Calculated properties

| formula | space group | system | measured | theory | remark | result |
|---|---|---|---|---|---|---|
| paratellurite (TeO2) | - | +1% uniaxial deformation along [001] | unstrained TeO2 (P41212): volume = 14.66 Å³/atom (diffraction) | DFT-PBEsol | - | volume 14.5 Å³ per atom |
| Ge3SiC | Ima2 | - | - | PET-OMAD-S (machine-learned potential) | without LO-TO splitting | highest zone-center phonon 720 cm⁻¹ |
| In2NiIr2Nb3Mg | Amm2 | using the MgZr3Ir2NiIn2 cell parameters | - | DFT-r2SCAN | - | density of states within about 0.2 eV of the Fermi level 0.674 states/eV per atom |
| TaS2 | R-3m | +2.25% shear strain between [11-20] and [0001] | - | r2SCAN+D3(BJ) | - | density of states within about 0.2 eV of the Fermi level 0.503 states/eV per atom; mean Fermi velocity 5.324 10⁵ m/s; energy relative to the unstrained cell 0.298 meV/atom; shear stress 0.205 GPa |
| AlCoFe2Sc2 | C2/m | biaxial ε∥ = -2%, (100) plane | - | DFT-PBEsol | - | volume 13.9 Å³ per atom |
| Cd2SnGeSb4 | Ama2 | - | - | DFT-r2SCAN | - | volume 33.6 Å³ per atom |
| Hf2SnS6 | P-3m1 | - | - | DFT-HSE06 | - | computed smallest direct gap 2.583 eV |
| FeVO4 | C2/m | - | - | AM05 | not the ground state | magnetic moment 0.76 μB per atom |
| CuOCl | Pna21 | - | - | r2SCAN+D3(BJ) | doubtful | lattice constant c 11.28 Å |
| ordered Cs1.5Na1.5Bi | P3m1 | - | - | DFT-r2SCAN | doubtful: the gap is so narrow that the bands may be crossed or inverted | computed band gap 0.14 eV |
| 3R-CuCNS | - | - | CuCNS (Pbca): volume = 16.53 Å³/atom (diffraction) | DFT-HSE06 | - | volume 18.0 Å³ per atom |
| RhLiSe2 | P-3m1 | at a pressure of 4 GPa | - | WC | - | computed smallest direct gap 0.489 eV |